MnRh5In4 (space group P4/mmm), (110) surface, 8.9 Å film by HSE03 -> density of states within about 0.2 eV of the Fermi level 0.426 states/eV per atom, spin polarisation near the Fermi level -11.80 %, largest spin moment on one atom 4.344 μB
tetragonal NbAu$_2$ (space group I4/mmm, #139), $\mathrm{W_{Nb}}$ center, substituted fraction x = 1/9 by DFT-r2SCAN -> density of states within about 0.4 eV of the Fermi level 0.634 states/eV per atom
orthorhombic magnesium selenite (space group Pnma, #62), (100) facet, d$_{slab}$ = 11.8 Å by DFT-r2SCAN -> surface energy 0.69 J/m²
ZrAgAl, (001) film, about 11 Å thick (on the ordered crystal's own axes), with Au for the outermost Ag by DFT-r2SCAN -> density of states within about 0.2 eV of the Fermi level 0.579 states/eV per atom
Ta$_2$NbRu$_2$Cu, (110) film, ~8 Å thick by vdW-DF3-opt2 -> computed band gap 0.00 eV
Hf3IrAu2Al3 (space group P-62m), (10-10) surface, 5.8 Å film by DFT-r2SCAN -> density of states within about 0.2 eV of the Fermi level 0.694 states/eV per atom
monoclinic Cd$_4$HgSeTe$_4$ (space group Cm, #8), (010) facet, d$_{slab}$ = 9.1 Å by DFT (LDA) -> surface energy 0.32 J/m²
monoclinic Sr$_2$PtI (space group P2$_1$/m, #11), (001) facet, d$_{slab}$ = 9.0 Å by DFT-r2SCAN -> surface energy 0.19 J/m²
orthorhombic SnGe$_2$Se$_2$Te (space group Cmc2$_1$, #36) by DFT-PBEsol -> formation energy -0.20 eV per atom
tetragonal BaAgSn (space group P4/nmm, #129), (100) facet, d$_{slab}$ = 4.9 Å by DFT-r2SCAN -> computed band gap 0.00 eV
hexagonal LaYNi$_4$Sn$_2$ (space group P$\bar{6}$m2, #187), $\mathrm{Cu_{Ni}}$ center (next to 1 La, 4 Ni, 3 Sn and 3 Y), substituted fraction x = 1/16 by DFT-HSE06 (remark: doubtful: it includes the strain energy of another functional's geometry) -> substitution energy 0.22 eV
monoclinic Ta$_3$Mo$_8$ (space group C2/m, #12), (100) facet, d$_{slab}$ = 11.3 Å by DFT-HSE06 -> density of states within about 0.2 eV of the Fermi level 0.544 states/eV per atom
Cs3Ag3P2 (space group R-3m) by DFT-PBEsol -> computed band gap 1.43 eV
orthorhombic GeSiCSn (space group I2$_1$2$_1$2$_1$, #24) by DFT-HSE06 -> lattice constant a 5.159 Å, lattice constant b 5.348 Å, lattice constant c 10.32 Å
monoclinic BaAgF$_6$ (space group C2/m, #12), (010) facet, d$_{slab}$ = 3.8 Å by DFT-HSE06 -> work function 8.20 eV
MgLa2Ge2 (space group P4/mbm) by DFT-r2SCAN -> lattice constant a 7.614 Å, lattice constant c 4.510 Å; vs measured: a = 7.591, c = 4.486 Å (powder X-ray diffraction)
tetragonal BaYF$_5$ (space group P4/mmm, #123), $\mathrm{V_{Y}}^{×}$ center, supercell size: 28 atoms by TPSSh -> computed widest gap near the Fermi level 7.127 eV, computed gap between filled and empty levels 0.169 eV, net spin moment of the cell 3 μB, largest spin moment on one atom 0.367 μB
La2OS2, (010) film, about 8 Å thick (on the ordered crystal's own axes) by DFT-HSE06 -> computed smallest direct gap 3.110 eV
orthorhombic Cr$_3$CN (space group Cmcm, #63) by DFT-r2SCAN -> reflectance at 589 nm 63.47 %, refractive index at 589 nm 2.772, extinction coefficient at 589 nm 4.015, refractive index at 193 nm 1.968, extinction coefficient at 193 nm 2.496
orthorhombic Zr$_2$InAl (space group Pmmm, #47), (110) facet, d$_{slab}$ = 5.0 Å by AM05 -> density of states within about 0.2 eV of the Fermi level 1.274 states/eV per atom
tetragonal CoNi$_2$Sb (space group P4/mmm, #123), $\mathrm{C_{i}}^{×}$ center, supercell size: 32 atoms by DFT-r2SCAN -> density of states within about 0.4 eV of the Fermi level 0.755 states/eV per atom
orthorhombic SnSeCNF (space group Pnma, #62) by B3LYP -> computed band gap 3.74 eV
orthorhombic calcium orthostannate (space group Pbam, #55), $\mathrm{C_{O}}$ center (5-fold site), substituted fraction x = 1/32 by DFT-HSE06 (remark: doubtful: it includes the strain energy of another functional's geometry) -> substitution energy 8.79 eV
rhombohedral Al$_3$B$_2$N$_5$ (space group R3m, #160), $\mathrm{V_{N}}^{×}$ center (site 2 of 5), 40-atom supercell, referenced to the pure elements by rMS-RPBEl (remark: doubtful: it includes the strain energy of another functional's geometry) -> formation energy 3.93 eV
Hf2SnSSe5 (space group P3m1), Al substituting for Sn, 1 in 4 by DFT (LDA) (remark: doubtful: it includes the strain energy of another functional's geometry) -> substitution energy -0.73 eV
monoclinic Mg$_3$Cd$_2$HgTe$_6$ (space group Cm, #8), $\mathrm{Mg_{Cd}}^{×}$ center (site 2 of 2), supercell size: 36 atoms by DFT (LDA) -> computed widest gap near the Fermi level 0.937 eV, computed gap between filled and empty levels 0.937 eV
orthorhombic Rh$_4$CuAl$_3$ (space group Pmmm, #47), $\mathrm{Pt_{Rh}}$ center (next to 8 Al and 6 Rh), substituted fraction x = 1/16 by DFT-HSE06 -> density of states within about 0.4 eV of the Fermi level 0.261 states/eV per atom
hexagonal Ca$_3$Mg$_4$ (space group P6$_3$/m, #176), (0001) facet, d$_{slab}$ = 10.9 Å by DFT (LDA) (remark: doubtful: it includes the strain energy of another functional's geometry) -> surface energy 0.73 J/m²
tetragonal Sc$_3$Si$_2$ (space group P4/mbm, #127) by HISS -> density of states within about 0.4 eV of the Fermi level 0.564 states/eV per atom
pyrite-type rhodium dioxide, (001) facet, d$_{slab}$ = 14.4 Å by DFT-r2SCAN -> density of states within about 0.2 eV of the Fermi level 0.829 states/eV per atom
tetragonal WMo$_2$Cr (space group P4mm, #99), $\mathrm{Re_{W}}$ center, substituted fraction x = 1/8 by DFT-r2SCAN -> lattice constant a 3.084 Å, lattice constant c 6.167 Å, mean distance from the doped site to its 14 nearest neighbours 2.842 Å, change in volume per atom -0.225 %
SrSiH6 (space group R-3m) by PBEsol+D3 -> volume 9.2 Å³ per atom